Calculated properties

sodium amide in I-4, #82 was studied in HSE06, where its calculated min. direct gap equals 3.52 eV.

Cr3F8 in C2/m was studied in r2SCAN+U, where its calculated min. direct gap equals 2.07 eV.

manganese selenide in P-3m1, #164 was studied in HSE06, where its calculated min. direct gap equals 3.17 eV. In experiments on MnSe (F-43m), the band gap is 3.4 eV (film).

OsGa3 in P42/mnm was studied in HSE06, where its calculated min. direct gap equals 1.48 eV.

chalcopyrite silver aluminum sulfide was studied in HSE06, where its calculated min. direct gap equals 3.18 eV. As measured, it has a band gap of 3.13 eV (single crystal, room-temperature gap).

the potassium thallium fluoride KTlF4 in I4_1/amd, #141 was studied in HSE06, where its calculated min. direct gap equals 3.63 eV.

Within HSE06, dolomite-type B2O6SnSr is found to have a calculated min. direct gap of 6.29 eV.

Within HSE06, Ba4Pt2Sn in I-42d is found to have a calculated min. direct gap of 0.49 eV.

Within HSE06, MgPt2O4 in I41 is found to have a calculated min. direct gap of 0.43 eV.

Within r2SCAN+rVV10, gallium oxychloride in Pmmn, #59 is found to have a calculated min. direct gap of 4.65 eV.

the rubidium mercury tin telluride Rb2HgSnTe4 in I-42m, #121 was studied in HSE06, where its calculated min. direct gap equals 1.58 eV.

ZnP2O6 in P21 was studied in r2SCAN, where its calculated min. direct gap equals 5.84 eV.